Experiment gives MnF2 (P42/mnm) a volume of 13.10 Å³/atom (diffraction).
Task: estimate the PET-OMat-S (machine-learned potential) result for rutile MnF₂ (P4₂/mnm, #136).
Answer: mean atomic volume 14 Å3/atom

Task: estimate the PET-OMat-S (machine-learned potential) result for Ni₃Cu₃Sn₂ (Pmm2, #25) ((001) plane strained biaxially by -1.2%).
Answer: mean atomic volume 13 Å3/atom

Task: estimate the MEAM (force field) result for Fe3CoNi8 (Pmmm).
Answer: mean atomic volume 11 Å3/atom

When SrNbO3 (Pnma) at ambient pressure is measured, the volume is 13.07 Å³/atom (diffraction).
Q: What does RPBE give for cubic perovskite SrNbO₃ (P = 5 GPa)?
A: The mean atomic volume is 13 Å3/atom.

Task: estimate the PET-OMat-S (machine-learned potential) result for La₂CoNi₇Zn₂ (P6̄m2, #187) ((0001) plane strained biaxially by +2%).
Answer: mean atomic volume 15 Å3/atom

Q: What does DFT-PBE give for GeSi9 (R3m)?
A: The mean atomic volume is 21 Å3/atom.

Experiment gives Sn (Fd-3m) a volume of 34.19 Å³/atom (diffraction).
Task: estimate the DFT-r2SCAN result for diamond cubic Sn.
Answer: mean atomic volume 35 Å3/atom

Q: What does Tersoff (force field) give for SiGe (C2/m, #12)?
A: The mean atomic volume is 21 Å3/atom.